Simulation summary

Calculations on Mg(HCO2)2 (I-42d, No. 122) with PBE yield a theoretical density of 0.56 g cm⁻³, a formation energy with respect to competing phases of 175 meV/atom and an atomisation energy per atom of 5.11 eV/atom.

Calculations on CaMgCdP2 (P3m1, No. 156) with HSE06 yield a calculated direct band gap of 2.05 eV, a theoretical density of 3.61 g cm⁻³ and a formation energy with respect to competing phases of -8 meV/atom.

Calculations on YZrRh2 (Fm-3m, No. 225) with r²SCAN yield an enthalpy of formation of -0.80 eV/atom.

Calculations on double perovskite Sr2CrOsO6 (R-3, No. 148) (element: Os) with PBEsol+U+V (U and V by linear response) yield a maximum local magnetic moment (PBEsol+U+V) of 2.36 μ_B.

With r²SCAN, we obtain for MgTiCu2 (P4/nmm) a cell volume per atom of 14.7 Å³/atom.

With r2SCAN+rVV10, we obtain for Tl2MnTeO6 (P-31c) a compression modulus of 40 GPa.

With r²SCAN, we obtain for Sm2Sb3Te (P4mm, No. 99) an enthalpy of formation of -1.06 eV/atom.

Calculations on GdFe6Sn6 (P6/mmm, No. 191) with r²SCAN yield a theoretical density of 8.68 g cm⁻³, a formation energy with respect to competing phases of 72 meV/atom, an atomisation energy per atom of 4.04 eV/atom and a density of states at the Fermi level of 0.40 per eV per atom.

Calculations on WBPS2 (P-3m1, No. 164) with r2SCAN+rVV10 yield a theoretical density of 6.11 g cm⁻³ and an atomisation energy per atom of 5.44 eV/atom.

Calculations on Pb2TiReO6 (I4/m) with r²SCAN yield a maximum local moment m_max of 1.21 μ_B, a net magnetization of 0.00 T and a ferromagnetic stabilization energy relative to the lowest competing magnetic order of -175 meV per magnetic atom.

Calculations on Ba3Ru2Nb2O12 (P4/mmm) with r²SCAN yield an enthalpy of formation of -2.51 eV/atom.

With r²SCAN, we obtain for Ba2Sr2Zr5O14 (Cmmm) an enthalpy of formation of -3.56 eV/atom.

As measured, BeF2 (P6222) has a volume of 12.43 Å³/atom (diffraction). With r²SCAN, we obtain for BeF2 (I-4m2) a cell volume per atom of 18.4 Å³/atom.

Experiment gives LiAlSiO4 (eucryptite) a density of 2.6 g/cm³. With PBE0, we obtain for alpha-eucryptite (LiAlSiO4) (R3, No. 146) a calculated direct band gap of 7.89 eV, a theoretical density of 2.66 g cm⁻³ and a formation energy with respect to competing phases of -21 meV/atom.

Calculations on alpha-quartz-type BPO4 (compare: structure) with LDA against the same structure yield a LDA energy above the lower-energy polymorph in the trial report of 17 meV/atom.

With r²SCAN, we obtain for NbRe2B (Cmcm, No. 63) a magnetic moment per atom of 0.00 μB/atom.

Calculations on MoSbF8 (C2/m, No. 12) with r2SCAN+U yield a magnetic moment per atom of 0.00 μB/atom.

Calculations on InAlSnCl6 (Pna21) with HSEsol yield a calculated E_gap of 4.50 eV.

Calculations on RbLiBeF4 (P31c) with r²SCAN yield a cell volume per atom of 14.3 Å³/atom.

With r2SCAN+U, we obtain for Ba2NiAsO6 (R-3m, No. 166) a theoretical density of 6.43 g cm⁻³.

With r²SCAN, we obtain for CsVP2S7 (C2, No. 5) a theoretical density of 2.72 g cm⁻³, a formation energy with respect to competing phases of -35 meV/atom and an atomisation energy per atom of 3.77 eV/atom.

Calculations on Mg2(OH)4·7H2O (P2, No. 3) with r2SCAN+rVV10 yield a magnetic moment per atom of 0.00 μB/atom.

With r²SCAN, we obtain for BaMgMnBi2 (P3m1) an enthalpy of formation of -0.63 eV/atom.

Calculations on cubic double perovskite Cs2AgCrBr6 with r2SCAN+U yield a calculated direct band gap of 1.42 eV.

Calculations on TlBa2CoO5 (P4/mmm, No. 123) with r²SCAN yield a cell volume per atom of 15.3 Å³/atom.

Calculations on KErS2 (R-3m, No. 166) with HSE06 (remark: 4f levels left out) yield a calculated E_gap of 3.25 eV.

With r²SCAN, we obtain for Na2Cu(SO4)2·2H2O (P21/c, No. 14) an enthalpy of formation of -1.47 eV/atom.

Measurements on NdAu2In (Fm-3m) find a volume of 21.71 Å³/atom (diffraction). Calculations on Heusler NdAu2In (no spin) with PBE yield a cell volume per atom of 22.8 Å³/atom.

With r²SCAN, we obtain for DyMn6Al6 (Imm2) (remark: 4f moments left out) a magnetic moment per atom of 0.00 μB/atom.

Experiment gives NaMnF4 (P21/c) a volume of 12.78 Å³/atom (diffraction). Calculations on NaMnF4 (P21/c, No. 14) with r2SCAN+rVV10 yield a cell volume per atom of 12.0 Å³/atom.

Calculations on TlUOBr4 (C2/m) with r2SCAN+rVV10 yield a magnetic moment per atom of 0.00 μB/atom.

Calculations on CsHgSe (Cm) with HSEsol yield a magnetic moment per atom of 0.00 μB/atom.